Simulation summary

* MoW2GeSi5 (Cm): PBEsol shortest distance between two atoms 2.577 Å
* (111) L12 FePt3 surface, 8.9-Å-thick slab: MEAM (force field) (remark: not the ground state) surface energy 2.10 J/m²
* MgTe, (001) thin film, ca. 12 Å thick, outermost tellurium exchanged for sulfur: PBE mean distance to the nearest neighbour 2.622 Å, height between the outermost atoms 8.761 Å, distance from a replaced site to the nearest atom of the rest of the film 2.482 Å
* (010) Ga4InP3As2 surface (Cm), 4.0-Å-thick slab: PBEsol ionization energy 5.38 eV
* (110) PtNa2H6 surface (Fm-3m), 7.7-Å-thick slab: r2SCAN ionization energy 6.49 eV
* ReTaS4 (Pm): PBE+D3(BJ) volume 17.6 Å³ per atom
* Cd3SSeTe (P3m1), neutral Se interstitial, 24-atom cell, from the pure elements: PBEsol+D3(BJ) (remark: doubtful: it includes the strain energy of another functional's geometry) formation energy 0.61 eV
* (110) Ta2O5 surface (Cmmm), 3.7-Å-thick slab: MACE-MPA-0 (machine-learned potential) surface energy 0.56 J/m²
* ordered Ga0.5Al0.5P (Pmc21): PET-OMAD-S (machine-learned potential) volume 20.3 Å³ per atom
* zinc-blende CdSe (F-43m): revPBE+D3(BJ) volume 28.3 Å³ per atom; vs observed: CdSe (P63mc): volume 28.05 Å³/atom (diffraction)
* SiP, As substituting for P (site 3 of 3) in a sheet, 1 in 18: PBE (remark: doubtful) ionization energy 5.75 eV
* tetrataenite (FeNi): PBE lattice constant a 2.510 Å, lattice constant c 3.582 Å, density 8.426 g/cm³, mean distance to the nearest neighbour 2.510 Å, shortest distance between two atoms 2.510 Å; vs observed: a = 2.533, c = 3.582 Å (tetrataenite, tetraauricupride type, primitive tetragonal cell, Z=1); FeNi (tetrataenite, P4/mmm): density 8.275 g/cm³ (calculated from cell)
* MoSeS, two-dimensional crystal: PW91 (remark: doubtful) ionization energy 5.65 eV
* Al4P2SbAs (Pm): SevenNet-l3i5 (machine-learned potential) volume 23.7 Å³ per atom
* (111) MoK2Cl6 surface (Fm-3m), 5.6-Å-thick slab: PBEsol magnetic moment 0.22 μB per atom
* NbSi2C3 (I-4m2), neutral vacant C site (next to 2 Nb and 2 Si), 30-atom host supercell: r2SCAN (remark: doubtful) density of states within about 0.4 eV of the Fermi level 0.279 states/eV per atom
* Fe3Mo (P63/mmc): PBEsol lattice constant a 5.051 Å, lattice constant c 4.048 Å, density 9.784 g/cm³, mean distance to the nearest neighbour 2.457 Å, shortest distance between two atoms 2.434 Å
* (11-20) α-GaLiO2 surface, 5.8-Å-thick slab: PBE ionization energy 6.01 eV
* Si3GeO8 (C2): HSE06 computed band gap 6.74 eV
* MoSeTe (Pm), two-dimensional crystal, 1-layer slab: PBE+D3(BJ) (remark: doubtful: the gap is so narrow that the bands may be crossed or inverted) computed smallest direct gap 0.304 eV
* Al3In3SbP2As3 (P31m), Ga dopant on an Al site, 1/9 substitution: PET-OMat-S (machine-learned potential) substitution energy 0.31 eV
* SnGeBi2Sb2Te8, two-dimensional crystal: r2SCAN (remark: doubtful: it includes the strain energy of another functional's geometry) formation energy -0.16 eV per atom
* TiVC2 (R-3m), neutral C interstitial, 28-atom cell: PBE density of states within about 0.4 eV of the Fermi level 0.366 states/eV per atom
* CoCu (P-6m2), (11-20) surface, 6.1 Å film: PBEsol magnetic moment 0.84 μB per atom
* Sb2S3, two-dimensional crystal: HSE06@PBE electron affinity 4.02 eV
* (100) delta-ZnCl2 surface, 6.4-Å-thick slab: HSE06@PBE computed band gap 5.94 eV
* MoWS3Se (Cm), two-dimensional crystal, 1-layer slab: r2SCAN+D3(BJ) mean distance to the nearest neighbour 2.420 Å, height between the outermost atoms 3.268 Å, lattice constant a 3.207 Å, lattice constant b 5.546 Å
* (110) ordered Sc0.5Al0.5N surface (P4/mmm), 8.6-Å-thick slab: r2SCAN (remark: doubtful: it includes the strain energy of another functional's geometry) surface energy 1.08 J/m²
* CV2 (P-3m1), (10-10) surface, 5.0 Å film: PBEsol density of states within about 0.2 eV of the Fermi level 1.323 states/eV per atom
* ordered Zr0.5Ti0.5Si (Pmn21), Hf dopant on a Zr site, 25% Hf doping: r2SCAN density of states within about 0.4 eV of the Fermi level 0.333 states/eV per atom
* Pd4La2AsP3 (Amm2): r2SCAN formation energy -1.07 eV per atom
* Se5S4 (P1): PBE+D3(BJ) (remark: doubtful: the cell and its end members may not have kept one structure) energy of mixing from Se and S in the P3221 structure 32.80 meV/atom